Simulation summary

Within r²SCAN+D3(BJ), Ba2BiTaO6 in No. 12 is found to have a mean electronic relative permittivity of 5.140 and a long-wavelength refractive index (mean over directions) of 2.267.
Within HSE06 hybrid DFT, Ca3AgMg2 in P4/mmm is found to have a lowest optical phonon at the zone centre (negative if imaginary) of 63.78 cm⁻¹.
Within HSE06 hybrid DFT, YC2 in No. 69 is found to have a volume of 14 Å³/atom. When YC2 (I4/mmm) is measured, the volume is 13.95 Å³/atom (diffraction).
Within r2SCAN meta-GGA, CaGeTe2 in No. 6 is found to have a formation energy of -0.9 eV/atom.